{"compound": "Cr5Se8", "space_group": "C2/m", "method": "r2SCAN", "formation enthalpy [eV per atom]": -0.79}
{"compound": "CdGaSbS", "space_group": "Pca2_1", "method": "r²SCANh", "formation enthalpy [eV per atom]": -0.53}
{"compound": "Au5ZnIn", "space_group": "Cmcm", "method": "r2SCAN", "formation enthalpy [eV per atom]": -0.14}
{"compound": "Mg2GeSiN4", "space_group": "I-4", "method": "r2SCAN", "formation enthalpy [eV per atom]": -1.02}
{"compound": "PbLa2Te4", "space_group": "I-42d", "method": "HSE06", "formation enthalpy [eV per atom]": -1.43}
{"compound": "cubic BaCeO3", "method": "HSE06", "formation enthalpy [eV per atom]": -3.16, "experiment": "BaCeO3 (Pnma): formation enthalpy = -1690 kJ/mol (298.15 K, solution calorimetry in HCl + KI)"}
{"compound": "Zr3BN", "space_group": "Cmcm", "method": "r2SCAN", "formation enthalpy [eV per atom]": -1.08}
{"compound": "Co4Ta2O9", "space_group": "P-3c1", "method": "r²SCAN+U+rVV10", "formation enthalpy [eV per atom]": -2.16}